DFT results

According to DFT (r2SCAN), Na2Sr2Zn (No. 139) has a minimum Sr–Zn interatomic distance of 3.35 angstrom and a nearest-neighbour spacing d(Na–Na) of 3.69 angstrom.

According to r2SCAN+rVV10, Cs2EuMgSb2 (No. 115) has a formation energy per atom of -0.85 eV/atom.

At the DFT (r2SCAN) level, Ca3Si4 (No. 71) shows a n(Si 3p) per atom summed over filled states of 3.4 and a barycentre of the filled part of the Si 3p band referenced to the Fermi energy of -3.46 eV.

According to hybrid DFT (HSE06), Rb2Pt2RhS4 (No. 69) has a theoretical energy band gap of 0.71 eV.

According to r2SCAN+rVV10, C8H6Cl2CuN2 (No. 12) has an energy offset ΔE to the next same-spin valence band of 0.00 eV.

At the DFT (r2SCAN) level, Ca2RhPt3Ge4 (No. 115) (remark: metallic, and in good metals electrons carry most of the heat) shows a Pugh ratio (K/G) of 2.85, a longitudinal speed of sound of 4.39 km/s, a shear sound velocity of 2.15 km/s, a Debye sound velocity vD of 2.41 km/s, a θ_Debye of 272 K and an amorphous limit of the lattice thermal conductivity of 0.69 W m⁻¹ K⁻¹.

According to r2SCAN+rVV10 shifted to the HSE06 gap, K2TlIrBr6 (No. 148) has a photon energy at which the direct absorption coefficient reaches 1 μm⁻¹ of 2.85 eV, a theoretical absorption onset energy minus bandgap of 0.17 eV, a photon energy at which the direct absorption coefficient reaches 10 μm⁻¹ of 3.50 eV, an α_direct at λ = 589 nm of 0.00 per μm and an ideal PCE at 0.5 μm absorber thickness (direct transitions only) of 5.9 %.

According to r2SCAN+rVV10, LiInHfCl6 (No. 163) has a size of the In NMR quadrupolar coupling CQ of 28.1 MHz, a highest nuclear quadrupole resonance frequency of indium of 4.68 MHz, a Vzz at the Hf nucleus of -1.29 ×10²¹ V/m², a η of the EFG at Hf of 0.00, a size of the Hf NMR quadrupolar coupling CQ of 105 MHz and a highest nuclear quadrupole resonance frequency of hafnium of 22.5 MHz.

According to r2SCAN+rVV10, KHgI3 (No. 33) has a formation energy per atom of -0.88 eV/atom.

According to DFT (r2SCAN), Ca3Au8Sn (R3m) has a mean Bader charge on calcium atoms of 1.44 e, a mean Bader charge on gold atoms of -0.55 e and a mean Bader charge on tin atoms of 0.05 e.

According to DFT (r2SCAN), RuGa6 (Cmcm) has a (ρλ)_max (worst transport axis) of 43.4 ×10⁻¹⁶ Ω m².

According to DFT (r2SCAN), Y2V4Si3C3 (No. 15) has a density of states at the Fermi level of 0.59 per eV per atom.

According to DFT (r2SCAN), Hf2MnGa6 (No. 12) has a DOS at the Fermi level (SOC included) of 0.34 per eV per atom.

According to r2SCAN+U shifted to the HSE06 gap, Ni2Sc2O7 (No. 227) has a n∞ of 2.94, a high-frequency dielectric constant of 8.62, a real refractive index (589 nm) of 3.65, a photon energy at which the direct absorption coefficient reaches 1 μm⁻¹ of 2.01 eV, a theoretical absorption onset energy minus bandgap of 0.01 eV and a photon energy at which the direct absorption coefficient reaches 10 μm⁻¹ of 2.48 eV.

At the DFT (r2SCAN) level, LaP5 (P21/m) shows a valence-band hole effective mass at an angle of 8° to a of 0.49 m0, a b-axis hole mass mh,b of 0.64 m0 and a hole mass 8° off the ab-plane normal of 5.2 m0.

According to DFT (r2SCAN), Sr2RuCu3Ge4 (No. 115) has a V/N of 18.5 Å3/atom.

According to DFT (r2SCAN), AgC3O4N (No. 61) has a V/N of 11.3 Å3/atom. In the lab, AgC3O4N (Pbca) shows a volume of 11.30 Å³/atom (293 K, diffraction).

According to DFT (r2SCAN), LaAgZn (No. 62) has an average Bader volume of La of 23.9 Å^3, an average Bader volume of Ag of 25.5 Å^3 and an average Bader volume of Zn of 20.4 Å^3.

According to r2SCAN+rVV10, ordered K0.5Na0.5ScCl4 (No. 10) has a Vzz at the K nucleus of -1.56 ×10²¹ V/m², a η of the EFG at K of 0.76, a size of the K NMR quadrupolar coupling CQ of 2.27 MHz, a highest nuclear quadrupole resonance frequency of potassium of 1.24 MHz, a Vzz at the Na nucleus of -0.86 ×10²¹ V/m² and a η of the EFG at Na of 0.62.

At the DFT (r2SCAN) level, CaTiTaIr2 (No. 119) (remark: metallic, and in good metals electrons carry most of the heat) shows a Pugh ratio (K/G) of 3.21, a longitudinal speed of sound of 4.46 km/s, a shear sound velocity of 2.09 km/s, a Debye sound velocity vD of 2.36 km/s, a θ_Debye of 258 K and an amorphous limit of the lattice thermal conductivity of 0.65 W m⁻¹ K⁻¹.

At the DFT (r2SCAN) level, ScZr2Al (No. 63) shows a size of the Zr NMR quadrupolar coupling CQ of 9.17 MHz, a highest nuclear quadrupole resonance frequency of zirconium of 2.61 MHz, a Vzz at the Al nucleus of 0.16 ×10²¹ V/m², a η of the EFG at Al of 0.77, a size of the Al NMR quadrupolar coupling CQ of 0.554 MHz and a highest nuclear quadrupole resonance frequency of aluminum of 0.152 MHz.

At the DFT (r2SCAN) level, Sc2TaN3 (Pnma) shows an absorption cross section per unit volume of a small sphere in water from 400 to 700 nm of 48 μm²/μm³ and an absorption cross section per unit volume of a small sphere in water from 700 to 1350 nm of 2.7 μm²/μm³.

At the r2SCAN+rVV10 level, Bi2Te3 (No. 164) shows a CBM effective mass of 0.17 m0. Measurements on Bi2Te3 (tetradymite, R-3m) find an electron mass of 0.58 m_e (density-of-states).

At the DFT (r2SCAN) level, Ti4RuCu (No. 123) shows a mean Bader charge on titanium atoms of 0.71 e, a mean Bader charge on ruthenium atoms of -1.68 e and a mean Bader charge on copper atoms of -1.17 e.

At the hybrid DFT (HSE06) level, C22H20CdN6O10 (No. 2) shows a theoretical energy band gap of 3.27 eV.

At the DFT (r2SCAN) level, Sr2PdPt3Sn4 (No. 115) shows a R(450 nm) of 49 %, a R(550 nm) of 62 %, a R(633 nm) of 66 % and a R(650 nm) of 68 %.

At the r2SCAN+rVV10 shifted to the HSE06 gap level, K4Nb2S11 (No. 29) shows a n∞ of 2.31, a high-frequency dielectric constant of 5.34, a real refractive index (589 nm) of 2.53, an optical anisotropy Δn in the long-wavelength limit of 0.073, a birefringence at 589 nm of 0.097 and a photon energy at which the direct absorption coefficient reaches 1 μm⁻¹ of 2.39 eV.

According to r2SCAN+rVV10, BaIn2Te2S2 (No. 66) has a Vzz at the Ba nucleus of 4.25 ×10²¹ V/m², a η of the EFG at Ba of 0.64, a size of the Ba NMR quadrupolar coupling CQ of 24.2 MHz, a highest nuclear quadrupole resonance frequency of barium of 12.9 MHz, a Vzz at the In nucleus of -6.90 ×10²¹ V/m² and a η of the EFG at In of 0.06.

At the DFT (r2SCAN) level, Na2SO3 (No. 147) shows a first-order pressure coefficient of the electronic gap of 12.4 meV/GPa, a theoretical bandgap volume deformation potential αV of -0.56 eV, a theoretical aV (lowest direct gap) of -1.14 eV and a B of 45.2 GPa.

According to DFT (r2SCAN), La2Ag2Sn (No. 127) has a color coordinate L* of 77, a CIELAB a* (+ red, − green) of 1, a CIELAB b* (+ yellow, − blue) of 3 and a C* (CIELAB color) of 3.

According to hybrid DFT (HSE06), Gd2SbI2 (No. 164) has a theoretical energy band gap of 0.00 eV.

According to DFT (r2SCAN), LaRh2IrB (P4/mmm) has a magnetic moment per atom of 0.09 Bohr magnetons per atom.